DFT results

formula  space group  case  method  remark  result  measured
LiZrIrNi  F-43m  -  DFT-r2SCAN  -  lowest zone-centre optic mode frequency (negative when imaginary) 144.6 cm⁻¹  -
trigonal ordered InAs0.5Sb0.5  P3m1  -  DFT-PBEsol  without LO-TO splitting  ω_max(Γ) 203 cm⁻¹  -
rhombohedral ordered Cd0.25Mg0.75Te  R3m  -  DFT-PBEsol  -  lowest zone-centre optic mode frequency (negative when imaginary) 25.24 cm⁻¹; mean clamped-ion dielectric constant 6.272; long-wavelength refractive index n_∞ averaged over polarisation directions 2.504; optical anisotropy Δn (n_e − n_o) -0.032  -
orthorhombic Y2PtAl  Amm2  -  DFT-r2SCAN  -  volume 24 A^3/atom  -
rhombohedral Cs3K2AgSb2  R-3m  (0001)-plane biaxial strain: -3%  DFT-PBEsol  -  volume 38 A^3/atom  -
rhombohedral KNa2LaI6  R3  -  DFT-r2SCAN  -  volume 44 A^3/atom  -
cubic Cs2KInCl6  Fm-3m  -  WC  -  volume 32 A^3/atom  -
BaInCu2  R3m  -  SevenNet-l3i5 (machine-learned potential)  -  compression modulus 44 GPa  -
CuZnAs  P63mc  -  HSE12s  doubtful  calculated band gap E_g 0.3 eV  -
tetragonal Ga2S2Se  I41md  -  PET-OMAD-S (machine-learned potential)  -  volume 24 A^3/atom  -
rhombohedral LaMnCo2  R-3m  -  DFT-PBEsol  -  elastic stiffness constant C12 62.09 GPa; elastic stiffness constant C13 60.08 GPa; elastic stiffness constant C33 143.2 GPa; elastic stiffness constant C44 17.40 GPa; highest spin moment of any atom 2.053 μB; isotropic Poisson ratio (VRH) 0.335  -
Ba2AuAs  R3m  -  MACE-MPA-0 (machine-learned potential)  -  lowest zone-centre optic mode frequency (negative when imaginary) 43.71 cm⁻¹  -
L12 Pt3Ni  Pm-3m  -  N12  -  volume 14 A^3/atom  -
CaF2  Fm-3m  -2.25% uniaxial strain along [111], other dimensions held  PET-OMAD-S (machine-learned potential)  -  E(ε) − E(0) 2.815 meV/atom; longitudinal stress in uniaxial tension (+) or compression (−) -3.159 GPa  -
orthorhombic MgZr3  Cmcm  -  DFT-r2SCAN  -  volume 23 A^3/atom  -
Sr2CdI6  P-31m  -  HSE06+D3  -  calculated smallest valence-to-conduction band gap at the same k-point 3.522 eV  -
Ba2SeS2  C2/m  -  DFT-PBEsol  -  formation enthalpy -1.7 eV atom⁻¹  -
triclinic BaCu2GeS3Se  P1  -  PET-MAD-S 1.6 (machine-learned potential)  without LO-TO splitting  ω_max(Γ) 370 cm⁻¹  -
MgBeGeSiAs4  I-4  -  DFT-PBEsol  -  formation enthalpy -0.2 eV atom⁻¹  -
orthorhombic Sr2Au  Pnnm  -  r2SCAN+SOC  -  volume 41 A^3/atom  -
cubic Ba2ZrSnO6  Fm-3m  pressurized to 6 GPa  optB88-vdW  -  volume 14 A^3/atom  -
Al5PSb4  I-4  +2.4% biaxial strain in the (001) plane, other dimensions held  DFT-HSE06  -  calculated smallest valence-to-conduction band gap at the same k-point 2.005 eV  -
anatase-type ZrO2  I41/amd  +2.4% biaxial strain in the (110) plane  DFT-r2SCAN  -  volume 15 A^3/atom  unstrained ZrO2 (P21/c): volume = 11.74 Å³/atom (diffraction)
tetragonal Ca3AuSn2  P4/mmm  -  WC  -  near-Fermi-level density of states (DOS, window half-width ≈ 0.2 eV) 0.476 states/eV per atom  -